DFT results

## trigonal Mg₂Ga₂S₂Se₃ (#164), sheet, 2 monolayers
rVV10 results
electron affinity (EA): 4.58 eV

## TaNiAl₂, (110) film, approximately 8 Å thick, indexed in the ordered unit cell, with Ti on the outermost Al sites
r²SCAN results
WF: 4.44 eV

## trigonal Zr₂TaC₂N (#156), B_C (next to 3 Ta and 3 Zr), substituted fraction x = 1/8
r²SCAN results
a-axis length: 3.257 Å
unit cell dimension c: 7.980 Å
average distance from the dopant site to its 6 nearest neighbors: 2.290 Å
ΔV/V (per-atom volumes): 0.869 %

## Hf₅In₃, (110) film, approximately 11 Å thick, {100} in cubic notation
WC results
D(E) averaged from about 0.2 eV below to about 0.2 eV above E_F: 1.002 states/eV per atom

## monoclinic TiHf₂TaSe₈ (#12), P_Se (next to 1 Hf and 2 Ta), substituted fraction x = 1/24
HSE06+D3(BJ) results
D(E) averaged from about 0.4 eV below to about 0.4 eV above E_F: 0.254 states/eV per atom

## monoclinic TiTa₂Nb₆(001) surface (#12), film thickness 20.1 Å
PET-MAD-S 1.6 (machine-learned potential) results
γ_surf: 2.72 J/m2

## rhombohedral NaBa₃TaO₆ (#167), Sb_Ta, substituted fraction x = 1/4
vdW-DF3-opt1 results
remark: doubtful: it includes the strain energy of another functional's geometry
substitution energy: 5.15 eV

## monoclinic Y₂Ta₂C₃(001) surface (#12), film thickness 16.3 Å
r²SCAN results
WF: 3.90 eV

## monoclinic RhCo(001) surface (#12), film thickness 4.3 Å
PBEsol results
WF: 4.93 eV

## monoclinic Si₅C (#10), Ga_Si (site 3 of 5), substituted fraction x = 1/20
vdW-DF2 results
D(E) averaged from about 0.4 eV below to about 0.4 eV above E_F: 0.150 states/eV per atom

## LiLuNiGe (F-43m)
r²SCAN results
a-axis length: 6.167 Å

## InGa4Al3Se8 (P3m1), Zn substituting for Al (site 1 of 3), 1 in 12
r2SCAN+D3(BJ) results
remark: doubtful: the moment doesn't fit the electron count, so bands are partly filled on this k-mesh
cell spin magnetic moment: 0.556 μB
maximum spin magnetic moment on a single atom: 0.039 μB

## SrCa2Zn2 (P4/mbm)
PET-OMAD-S (machine-learned potential) results
remark: doubtful: it relaxed to a cell whose proportions differ from the given one's by over 8%
VRH shear modulus G: 10.47 GPa
Hill-averaged Young's modulus: 27.80 GPa
elastic stiffness constant C11: 43.36 GPa
elastic stiffness constant C12: 17.83 GPa
elastic stiffness constant C13: 24.13 GPa
elastic stiffness constant C33: 27.86 GPa

## trigonal K₂AgCoH₆ (#164), Vac_K (q = 0), 30-atom simulation cell
PBEsol results
cell spin magnetic moment: 1 μB
maximum spin magnetic moment on a single atom: 0.290 μB

## monoclinic ordered HfSe₁.₅Te₀.₅ (#6), Se_Te (q = 0), 24-atom simulation cell
GW (G₀W₀@HSE06) results
computed largest spacing between adjacent energy levels near the Fermi level: 0.850 eV
computed energy separation between the highest filled and lowest empty states: 0.850 eV

## tetragonal TiPtNiZn (#119), Hf_Ti, substituted fraction x = 1/8
r²SCAN results
substitution energy: 0.02 eV

## orthorhombic TiV₂WN₂(010) surface (#44), film thickness 6.3 Å
v2-sregTM results
WF: 3.94 eV

## triclinic RuOs₂P₁₂ (#2)
HSE06 results
computed bandgap: 2.00 eV

## rhombohedral CaI₂ (#166), Caᵢ (q = 0), 36-atom simulation cell
r2SCAN+D3(BJ) results
maximum host-atom displacement: 0.083 Å

## orthorhombic La₂GeS₅(100) surface (#55), film thickness 7.7 Å
HSE12 results
computed minimum vertical band gap: 1.702 eV

## monoclinic ordered Cd₀.₂₅Zn₀.₇₅S₀.₇₅Te₀.₂₅(010) surface (#8), film thickness 9.9 Å
HSE06 results
valence band maximum below the vacuum level: 6.07 eV

## Ag3AuS2 (Ibam)
HSE06 results
computed bandgap: 1.71 eV

## Hf3AlP (Cmcm)
HSEsol results
computed bandgap: 0.00 eV

## trigonal Ba₃ScSn₂O₉ (#164), C_O (next to 2 Sn), substituted fraction x = 1/18
PBEsol results
substitution energy: 7.19 eV

## MgHfAs2 (R-3m), (10-10) surface, 4.4 Å film
r²SCAN results
WF: 4.60 eV

## CaIrO3-type MgGeO₃
HSE06 results
computed largest spacing between adjacent energy levels near the Fermi level: 4.803 eV
computed energy separation between the highest filled and lowest empty states: 4.803 eV
lab value: MgGeO3 (Pbca): optical gap = 5.68 eV (polycrystal, 295 K, diffuse reflectance)

## Sc2InSe (P63/mmc), (11-20) surface, 3.6 Å film
PET-OMAD-S (machine-learned potential) results
γ_surf: 1.06 J/m2

## Y2Si2O7 (P43212)
HSE06 results
elastic stiffness constant C44: 49.02 GPa
Poisson's ratio (Hill): 0.300
longitudinal sound speed in the polycrystalline material: 7.670 km s⁻¹
shear sound speed (polycrystalline): 4.102 km s⁻¹
elastic Debye temperature θ_D: 593.5 K
lab value: Y2Si2O7 (C2/m): Poisson's ratio = 0.32

## MnCd7As16 (C2), middle pair
HSE06 results
remark: doubtful
computed largest spacing between adjacent energy levels near the Fermi level: 0.932 eV
computed energy separation between the highest filled and lowest empty states: 0.932 eV

## Ba2NH (P-3m1)
HSE06 results
ΔH_f: -0.56 eV atom⁻¹

## GaAlN2 (Pca21), (100) surface, 8.2 Å film
r²SCAN results
γ_surf: 2.13 J/m2

## tetragonal VMo₈ (#139)
PBEsol results
computed bandgap: 0.00 eV